DFT results

## In (indium) (I4/mmm)
PBEsol results
density: 7.544 g cm⁻³
mean nearest-neighbour (NN) spacing: 3.265 Å
experiment: density = 7.3 g/cm³ (distorted fcc)

## Fe4MnNb (P-6m2)
PBEsol results
density: 8.505 g cm⁻³
mean nearest-neighbour (NN) spacing: 2.443 Å
lattice parameter a: 4.681 Å
cell parameter along the c axis: 7.640 Å
mean distance between the niobium site and the 16 closest atoms: 2.777 Å

## Al2PAs (P3m1)
LDA results
density: 3.138 g cm⁻³
mean nearest-neighbour (NN) spacing: 2.381 Å
lattice parameter a: 3.910 Å
cell parameter along the c axis: 19.16 Å
mean distance between the aluminum site and the 4 closest atoms: 2.395 Å

## Ga4P2AsSb (P-42m)
PBE results
density: 4.711 g cm⁻³
mean nearest-neighbour (NN) spacing: 2.460 Å
lattice parameter a: 5.738 Å
cell parameter along the c axis: 5.755 Å
mean distance between the gallium site and the 4 closest atoms: 2.489 Å

## Tl3NSe3 (R3m)
r2SCAN results
density: 7.695 g cm⁻³
mean nearest-neighbour (NN) spacing: 2.462 Å
lattice parameter a: 9.731 Å
cell parameter along the c axis: 6.821 Å
mean distance between the nitrogen site and the 3 closest atoms: 1.934 Å

## CdI2-type ferrous chloride
rev-vdW-DF2 results
density: 3.464 g cm⁻³
mean nearest-neighbour (NN) spacing: 2.449 Å
lattice parameter a: 3.472 Å
cell parameter along the c axis: 5.819 Å
mean distance between the chlorine site and the 3 closest atoms: 2.449 Å
experiment: FeCl2 (hexagonal, R-3m): density = 3.16 g/cm³ (298 K)

## GeZnO2 (P21/m)
rVV10 results
density: 5.237 g cm⁻³
mean nearest-neighbour (NN) spacing: 1.955 Å
lattice parameter a: 4.660 Å
b: 3.104 Å
cell parameter along the c axis: 7.481 Å
lattice angle β of the conventional cell: 95.05 deg

## Al3As3N8 (Pm)
PBE results
density: 4.098 g cm⁻³
mean nearest-neighbour (NN) spacing: 1.827 Å
lattice parameter a: 7.822 Å
b: 3.085 Å
cell parameter along the c axis: 7.859 Å
lattice angle β of the conventional cell: 116.8 deg

## HgPbS2 (R-3m)
LDA results
density: 8.838 g cm⁻³
mean nearest-neighbour (NN) spacing: 2.773 Å
lattice parameter a: 4.003 Å
cell parameter along the c axis: 19.16 Å
mean distance between the lead site and the 6 closest atoms: 2.889 Å

## GaTlSSe (P3m1)
PBE+D3(BJ) results
density: 6.253 g cm⁻³
mean nearest-neighbour (NN) spacing: 2.541 Å
lattice parameter a: 3.858 Å
cell parameter along the c axis: 15.87 Å
mean distance between the thallium site and the 4 closest atoms: 2.634 Å

## Fe2Co (Fmmm)
PBE results
density: 8.219 g cm⁻³
mean nearest-neighbour (NN) spacing: 2.450 Å
lattice parameter a: 2.834 Å
b: 4.036 Å
cell parameter along the c axis: 12.05 Å
mean distance between the cobalt site and the 8 closest atoms: 2.458 Å

## PbOS (P4/nmm)
PBE+D3(BJ) results
density: 8.191 g cm⁻³
mean nearest-neighbour (NN) spacing: 2.511 Å
lattice parameter a: 3.716 Å
cell parameter along the c axis: 7.494 Å
mean distance between the lead site and the 4 closest atoms: 2.281 Å

## Sc2GeSiO7 (Cm)
PBE results
density: 3.707 g cm⁻³
mean nearest-neighbour (NN) spacing: 1.764 Å
lattice parameter a: 6.569 Å
b: 8.702 Å
cell parameter along the c axis: 4.863 Å
lattice angle β of the conventional cell: 102.8 deg

## marcasite-type ruthenium diarsenide
PBEsol results
density: 8.380 g cm⁻³
mean nearest-neighbour (NN) spacing: 2.435 Å
lattice parameter a: 5.431 Å
b: 6.171 Å
cell parameter along the c axis: 2.967 Å
mean distance between the ruthenium site and the 6 closest atoms: 2.457 Å
experiment: density = 8.364 g/cm³ (loellingite, 298 K), a = 5.428, b = 6.183, c = 2.969 Å (diffraction, on the paper's own axes)

## Ag2AuAsO4 (I-42m)
PBE results
density: 7.520 g cm⁻³
mean nearest-neighbour (NN) spacing: 2.001 Å
lattice parameter a: 6.222 Å
cell parameter along the c axis: 6.293 Å
mean distance between the gold site and the 8 closest atoms: 2.836 Å

## Li4Ag3InS4 (P-43m)
PBE results
density: 4.168 g cm⁻³
mean nearest-neighbour (NN) spacing: 2.621 Å
lattice parameter a: 6.187 Å
mean distance between the indium site and the 4 closest atoms: 2.862 Å

## PbCuCaO4 (I4mm)
PBEsol results
density: 7.372 g cm⁻³
mean nearest-neighbour (NN) spacing: 2.024 Å
lattice parameter a: 3.770 Å
cell parameter along the c axis: 11.88 Å
mean distance between the calcium site and the 9 closest atoms: 2.569 Å

## CdGeCO (P3m1)
r2SCAN results
density: 5.793 g cm⁻³
mean nearest-neighbour (NN) spacing: 2.016 Å
lattice parameter a: 3.533 Å
cell parameter along the c axis: 5.650 Å
mean distance between the cadmium site and the 4 closest atoms: 2.230 Å

## In4Se3S (P-6m2)
PBE+D3(BJ) results
density: 5.317 g cm⁻³
mean nearest-neighbour (NN) spacing: 2.623 Å
lattice parameter a: 3.983 Å
cell parameter along the c axis: 33.11 Å

## AuAgIn6 (R-3m)
PBE results
density: 8.228 g cm⁻³
mean nearest-neighbour (NN) spacing: 3.019 Å
lattice parameter a: 5.327 Å
cell parameter along the c axis: 24.48 Å
avg. 1NN shell distance (In site): 3.376 Å

## cubic potassium hexabromotellurate (Fm-3m)
r2SCAN results
density: 3.654 g cm⁻³
mean nearest-neighbour (NN) spacing: 2.951 Å
lattice parameter a: 10.76 Å
mean distance between the tellurium site and the 6 closest atoms: 2.707 Å
experiment: a = 10.746 Å (diffraction)

## PbCO4 (I41md)
PBE results
density: 4.810 g cm⁻³
mean nearest-neighbour (NN) spacing: 1.610 Å
lattice parameter a: 6.749 Å
cell parameter along the c axis: 8.587 Å
mean distance between the carbon site and the 4 closest atoms: 2.060 Å

## SrSnO3 (strontium stannate) (P4/mbm)
PBE results
density: 6.170 g cm⁻³
mean nearest-neighbour (NN) spacing: 2.185 Å
lattice parameter a: 5.733 Å
cell parameter along the c axis: 4.166 Å
min. NN distance for Sn: 2.072 Å
experiment: SrSnO3 (perovskite, Pnma): density = 6.434 g/cm³ (from unit-cell volume)

## AlInSb2 (P-4m2)
PBEsol results
density: 5.024 g cm⁻³
mean nearest-neighbour (NN) spacing: 2.717 Å
lattice parameter a: 4.483 Å
mean distance between the aluminum site and the 4 closest atoms: 2.687 Å

## VMo2WSe8 (Pm)
r2SCAN+D3(BJ) results
density: 7.209 g cm⁻³
mean nearest-neighbour (NN) spacing: 2.514 Å
lattice parameter a: 5.955 Å
b: 3.296 Å
cell parameter along the c axis: 12.46 Å
lattice angle β of the conventional cell: 94.56 deg

## SrFI (P63/mmc)
PBEsol results
density: 5.109 g cm⁻³
mean nearest-neighbour (NN) spacing: 2.774 Å
lattice parameter a: 4.203 Å
cell parameter along the c axis: 9.923 Å
mean distance between the iodine site and the 12 closest atoms: 3.470 Å

## Co3ISn2N (R3m)
PBEsol results
density: 8.495 g cm⁻³
mean nearest-neighbour (NN) spacing: 2.112 Å
lattice parameter a: 5.455 Å
cell parameter along the c axis: 12.63 Å
avg. 1NN shell distance (Co site): 1.835 Å

## AgCu2Al (R3m)
PBEsol results
density: 7.885 g cm⁻³
mean nearest-neighbour (NN) spacing: 2.570 Å
lattice parameter a: 2.748 Å
cell parameter along the c axis: 25.30 Å
mean distance between the silver site and the 12 closest atoms: 2.749 Å

## rock-salt titanium nitride, -0.5% [001] uniaxial strain
LDA results
density: 5.659 g cm⁻³
mean nearest-neighbour (NN) spacing: 2.078 Å
shortest Ti–neighbor distance in the first coordination shell: 2.078 Å
maximum distance from Ti to its first-shell neighbors: 2.090 Å
average Poisson strain: 0.092 %
experiment: unstrained TiN (Fm-3m): density = 5.43 g/cm³ (theoretical density)

## AuLiB2Si2 (P-3m1)
PBE results
density: 5.769 g cm⁻³
mean nearest-neighbour (NN) spacing: 2.246 Å
lattice parameter a: 3.451 Å
cell parameter along the c axis: 7.864 Å
mean distance between the gold site and the 12 closest atoms: 2.895 Å

## Au3Cu (Pm-3m)
PBEsol results
density: 17.04 g cm⁻³
mean nearest-neighbour (NN) spacing: 2.825 Å
lattice parameter a: 3.996 Å
mean distance between the copper site and the 12 closest atoms: 2.825 Å
experiment: a = 3.985 Å (cP4)

## NbLaBa2O6 (Fm-3m)
PBE results
density: 6.001 g cm⁻³
mean nearest-neighbour (NN) spacing: 2.259 Å
lattice parameter a: 8.737 Å
mean distance between the lanthanum site and the 6 closest atoms: 2.364 Å
experiment: a = 8.592 Å (cubic)